hybrid DFT (HSE06) gives Hg4AsI5 (Cmce) a calculated band-gap energy of 1.83 eV.
hybrid DFT (HSE06) gives Ca₂TiGeO₆ (R3̄) a calculated band-gap energy of 4.91 eV.
hybrid DFT (HSE06) predicts that CaZnSn (P6₃/mmc) has a calculated band-gap energy of 0.00 eV.
hybrid DFT (HSE06) predicts that BaPa2O6 (Immm) has a calculated band-gap energy of 4.14 eV.
GW (G₀W₀@HSE06) predicts that Li₃LaBi₂ (P3̄m1) (start: HSE06) has a calculated band-gap energy of 0.39 eV.
r2SCAN+rVV10 predicts that ordered Cs₀.₈K₀.₂Br (P4/mmm) has a calculated band-gap energy of 5.10 eV.
G0W0 with spin-orbit coupling gives Tl₃Mg₂F₇ (I4/mmm) a calculated band-gap energy of 6.03 eV.
hybrid DFT (HSE06) predicts that CaMg₂As₂ (P3̄m1) has a calculated band-gap energy of 1.91 eV.
In the lab, Tl2S (R-3) shows a band gap of 1.0 eV (approximate). hybrid DFT (HSE06) predicts that Tl₂S (dithallium sulfide) (R3̄m) has a calculated band-gap energy of 0.00 eV.
r2SCANh gives Sr₂NbO₃N (I4mm) a calculated band-gap energy of 2.19 eV.
hybrid DFT (HSE06) predicts that Y₂NbSiN₅ (P4/nmm) has a calculated band-gap energy of 1.11 eV.
G0W0 with spin-orbit coupling predicts that Lu₃SeSF₅ (R3m) has a calculated band-gap energy of 4.06 eV.
hybrid DFT (HSE06) predicts that Ca₂ThO₄ (Pbam) has a calculated band-gap energy of 5.36 eV.
HSEsol predicts that Ba₂SbCl (R3̄m) has a calculated band-gap energy of 1.37 eV.
DFT (r2SCAN) predicts that ordered PtTe₀.₂₅Se₀.₇₅ (P4̄2m) has a calculated band-gap energy of 0.00 eV.
DFT (r2SCAN) predicts that Ti₃Ni₃AlSi₂ (P6̄2m) has a calculated band-gap energy of 0.00 eV.
HSEsol predicts that CaP (calcium monophosphide) (P6̄2m) has a calculated band-gap energy of 0.97 eV.
hybrid DFT (HSE06) gives Na3LiGe2O6 (P21) a calculated band-gap energy of 5.05 eV.
Experiment gives CdGa2Se4 (I-4) a band gap of 2.43 eV (single crystal, photoelectric measurements). HSEsol predicts that defect chalcopyrite cadmium selenogallate has a calculated band-gap energy of 2.37 eV.
When YTaO4 (C2/c) is measured, the optical gap is 5.0 eV (single crystal, absorption edge from Tauc plots of polarized transmittance). DFT-PBE gives M-YTaO4 (C2/c) a calculated band-gap energy of 4.13 eV.
HSEsol gives BaZnOTe (R3m) a calculated band-gap energy of 2.85 eV.
r2SCAN+rVV10 predicts that Ti₅Sn₂S₁₂ (C2/m) has a calculated band-gap energy of 0.19 eV.
HSEsol gives CaCuScS₃ (P2₁/m) a calculated band-gap energy of 1.32 eV.
hybrid DFT (HSE06) predicts that KMnF₅ (P4/mmm) has a calculated band-gap energy of 3.77 eV.